Simulation summary

According to MACE-MPA-0 (machine-learned potential), Ga4Al3InSb8 (P3m1) has an atomic volume of 30.5 A^3/atom.
At the DFT-PBEsol level, the (010) facet of orthorhombic Nb2AsP (Imm2, No. 44) (5.1 Å thick film) shows a mean nearest-neighbour distance of 2.497 Å, a film thickness (nucleus to nucleus) of 3.404 Å and a shortest nearest-neighbor distance of 2.444 Å.
At the PBE+D3(BJ) level, monoclinic SnSSe (Pm, No. 6) shows a calculated E_gap of 0.76 eV. When SnSSe (alloy, P-3m1) is measured, the band gap is 1.59 eV (nanostructure, diffuse reflectance).
At the DFT-PBEsol level, the (110) facet of tetragonal LaC2 (5.5 Å thick film) shows an electron work function of 2.32 eV.
According to DFT-PBEsol, the (110) facet of zinc-blende BSb (7.4 Å thick film) has an ionization potential (IP) of 4.75 eV.
At the DFT-PBEsol level, tellurium at the iodine position (Te_I) in hexagonal LiI (P63mc, No. 186) (sublattice concentration 1/18) shows a calculated largest energy gap near the Fermi level of 3.091 eV and a calculated electronic gap between occupied and empty levels of 0.388 eV. Experiment gives LiI (P63mc) an optical gap of 6.12 eV (film, exciton spectrum).
According to DFT-PBEsol, the (100) facet of tetragonal ZrO2 (P42/nmc, No. 137) (9.0 Å thick film) has a calculated E_gap of 3.02 eV. In the lab, bulk ZrO2 (tetragonal, P42/nmc) shows a band gap of 5.8 eV.
At the DFT (r2SCAN) level, Cd2Hg6SSeTe6 (Pm) shows a ΔEf of -0.29 eV per atom.
According to PBE0@PBE, a two-dimensional structure of rhombohedral SnZnS2 (R3m, No. 160) (1 layer thick) has a calculated minimum vertical band gap of 3.523 eV.
According to DFT (r2SCAN), Al2InGa3Sb6 (Cm) has a directionally averaged hole effective mass (harmonic mean) of 0.085 m0.
At the rev-vdW-DF2 level, O substituting for N in ReNCl4 (I4) (1 in 4) (remark: doubtful: the moment doesn't fit the electron count, so bands are partly filled on this k-mesh) shows a calculated largest energy gap near the Fermi level of 0.754 eV and a calculated electronic gap between occupied and empty levels of 0.000 eV.
At the PBE0 level, a neutral aluminum vacancy defect (Vac_Al) (site 2 of 2) in trigonal ScGaAlN3 (P3m1, No. 156) (36-atom host supercell) (remark: doubtful: the moment doesn't fit the electron count, so bands are partly filled on this k-mesh) shows a calculated largest energy gap near the Fermi level of 2.684 eV, a calculated electronic gap between occupied and empty levels of 0.000 eV, a total spin magnetic moment of the cell of 2 Bohr magnetons and a highest spin magnetic moment among all atomic sites of 0.347 Bohr magnetons.
According to HSE06@PBE, a neutral Ge-on-Si antisite in GeSi2O6 (C2) (36-atom cell) has a calculated largest energy gap near the Fermi level of 6.439 eV and a calculated electronic gap between occupied and empty levels of 6.439 eV.
According to DFT-PBE, the (11-20) facet of trigonal IrRh2 (P-3m1, No. 164) (4.1 Å thick film) has a mean nearest-neighbour distance of 2.557 Å, a film thickness (nucleus to nucleus) of 2.523 Å and a shortest nearest-neighbor distance of 2.474 Å.
At the RPBE level, thortveitite-type Lu2Si2O7 shows a calculated largest energy gap near the Fermi level of 5.176 eV and a calculated electronic gap between occupied and empty levels of 5.176 eV. As measured, it has an optical gap of 7.15 eV (10 K, exciton peak in synchrotron VUV luminescence excitation).
According to revPBE, the (001) surface of HfNi4As2 (P42/mnm) (3.8 Å film) has a calculated E_gap of 0.00 eV.
At the DFT-PBE level, the (110) facet of cubic LiRhAl2 (Fm-3m, No. 225) (6.4 Å thick film) shows an average DOS within approximately ±0.2 eV of the Fermi level of 0.468 states/eV per atom.
At the DFT-PBE level, the (010) surface of Ta2O5 (Pmmn) (19.7 Å film) shows an ionization potential (IP) of 5.59 eV.
According to DFT-PBEsol, orthorhombic Ta3CN2 (Imm2, No. 44) has an average DOS within approximately ±0.4 eV of the Fermi level of 0.229 states/eV per atom.
At the r2SCAN+rVV10 level, a slab model of the (100) surface of W3Mo2 (roughly 13 Å in thickness, a {211} face of the cubic parent, outermost tungsten substituted with niobium) shows an average DOS within approximately ±0.2 eV of the Fermi level of 0.706 states/eV per atom.
According to DFT-PBE, a neutral Ni vacancy in Sc2Ni2In (P4/mbm) (30-atom cell, from the pure elements) (remark: doubtful: it includes the strain energy of another functional's geometry) has an E_f of 0.76 eV.
According to DFT (r2SCAN), the (100) facet of monoclinic Hf2TiN3 (C2/m, No. 12) (13.2 Å thick film) (remark: doubtful) has an average DOS within approximately ±0.2 eV of the Fermi level of 0.361 states/eV per atom.
According to r2SCAN+rVV10, substitutional boron (B_Ge) in Ge (sublattice concentration 1/54) (remark: doubtful: it includes the strain energy of another functional's geometry) has a ΔE_sub of 0.73 eV.
According to MACE-MPA-0 (machine-learned potential), the (001) surface of Ni3Sn4 (C2/m) (5.0 Å film) has an E_surf of 0.80 J/m².
At the DFT-PBEsol level, the (100) facet of marcasite-type CuSe2 (12.4 Å thick film) shows an E_surf of 0.54 J/m².
According to rev-vdW-DF2, a two-dimensional structure of monoclinic ZrSe3 (P21/m, No. 11) (1 layer thick) has an ionization potential (IP) of 5.44 eV.
At the PBE+D3(BJ) level, a two-dimensional structure of trigonal HfSSe (P3m1, No. 156) (N = 5 layers) shows an ionization potential (IP) of 5.67 eV.
According to DFT-PBEsol, tetragonal AlBN2 (P-4m2, No. 115) has an atomic volume of 8.1 A^3/atom.
According to MACE-MPA-0 (machine-learned potential), orthorhombic TiNbGe4 (F222, No. 22) has a lowest optical phonon frequency at Γ (imaginary shown as negative) of 102.2 1/cm.
At the rev-vdW-DF2 level, a two-dimensional structure of orthorhombic Cr2O5 (Pmmn, No. 59) (N = 2 layers) (remark: doubtful) shows an ionization potential (IP) of 6.63 eV.
At the DFT-PBE level, the (110) facet of BC8 Si (film thickness: 7.1 Å, termination: H) shows a distance between the slab's top and bottom atomic planes, not counting H of 6.829 Å and a smallest separation between two non-hydrogen atoms of 2.312 Å.
At the DFT-PBE level, L12 Fe3Pd (Pm-3m) shows an atomic volume of 13.0 A^3/atom. Experiment gives it a volume of 13.91 Å³/atom (diffraction).